Calculated properties

Q: What does PET-OMAD-S+D3(BJ) (machine-learned potential) give for C7H10NO5P (P-1, triclinic) (P = 2 GPa)?
A: The mean atomic volume is 7.9 Å^3/atom.
Experiment gives C7H10NO5P (P-1) at ambient pressure a volume of 9.23 Å³/atom (100 K, diffraction).

Q: What does DFT-r2SCAN give for Cd2Zn4Se3S3 (P1, triclinic)?
A: The mean atomic volume is 22.9 Å^3/atom.

Q: What does CHGNet 0.3.0+D3(BJ) (machine-learned potential) give for Bi3NbO7 (C2221, orthorhombic)?
A: The mean atomic volume is 15.0 Å^3/atom.

Task: estimate the r2SCAN+D3(BJ) result for Hf2Zr2S7Se (P3m1, trigonal).
Answer: mean atomic volume 22.8 Å^3/atom

Task: estimate the DFT-HSE06 result for Ni2W2Si3Ge (P4mm, tetragonal).
Answer: mean atomic volume 13.0 Å^3/atom

Task: estimate the DFT-r2SCAN result for La4Ir3Ga (Pmm2) (at 3 GPa).
Answer: mean atomic volume 24.1 Å^3/atom

Q: What does MS0 give for Ni5Au (P4/mmm, tetragonal)?
A: The mean atomic volume is 11.6 Å^3/atom.

Q: What does DFT-PBEsol give for TiNbCo2Cu (Cmmm)?
A: The mean atomic volume is 13.2 Å^3/atom.

Task: estimate the rev-vdW-DF2 result for BTe (P-3m1).
Answer: mean atomic volume 21.1 Å^3/atom

Q: What does rev-vdW-DF2 give for ReTe2 (Pa-3, cubic)?
A: The mean atomic volume is 23.3 Å^3/atom.

Task: estimate the DFT-HSE06 result for KAlSe2 (I4/mcm, tetragonal) (biaxially strained by -1.2% in the (001) plane).
Answer: mean atomic volume 26.0 Å^3/atom

Q: What does SevenNet-0 (machine-learned potential) give for MgRh4Ga3 (R-3m, rhombohedral) (P = 8 GPa)?
A: The mean atomic volume is 13.7 Å^3/atom.

Q: What does vdW-DF-cx give for PtIn3 (I4/mmm, tetragonal)?
A: The mean atomic volume is 21.2 Å^3/atom.

Task: estimate the optB88-vdW result for Nb5Sn (Cmmm).
Answer: mean atomic volume 18.9 Å^3/atom

Q: What does optB88-vdW give for SnGeTe3 (P-31m) (-2% biaxial strain in the (0001) plane)?
A: The mean atomic volume is 32.7 Å^3/atom.

Q: What does r2SCAN+D3(BJ) give for TaZr2Ru4Ge2Si2 (Immm, orthorhombic)?
A: The mean atomic volume is 15.5 Å^3/atom.